Calculated properties

V3Se2S4 in P3m1 / r2SCAN+rVV10 / volume 19.1 Å³/atom
Nb2Mo8Mn in C2/m / DFT (r2SCAN) / quadrupole coupling size (Mn) 2.54 MHz / highest NQR line (Mn) 0.743 MHz
Ag2Te in P4/nmm / hybrid DFT (HSE06) / calculated band gap with spin-orbit coupling 0.00 eV; vs experimental value: Ag2Te (P21/c): band gap 0.06 eV
Au4In3Sn3 in Cm / DFT (r2SCAN) / permittivity at 633 nm (ε1) -26 / permittivity at 633 nm (ε2) 26
ZnSe in P63mc / DFT (r2SCAN) / volume 22.7 Å³/atom; vs experimental value: ZnSe (F-43m): volume 22.55 Å³/atom (diffraction)
Sr2ScRhO5 in Cmc21 / DFT (r2SCAN) / elastic constant (C11) 233 GPa / elastic constant (C12) 71.4 GPa / elastic constant (C13) 62.9 GPa / elastic constant (C22) 259 GPa / elastic constant (C23) 79.3 GPa / elastic constant (C33) 88.6 GPa
LaRuAl3 in P63/mmc / DFT (r2SCAN) / colour CIELAB (L*) 75 / colour CIELAB (a*) -1 / colour CIELAB (b*) 2 / colour CIELAB (C*) 3
mercurous sulphate in P2/c / r2SCAN + spin-orbit coupling / valence spin splitting 0.00 meV / valence spin splitting coefficient α 0.00 eV Å / conduction spin splitting 0.00 meV / conduction spin splitting coefficient α 0.00 eV Å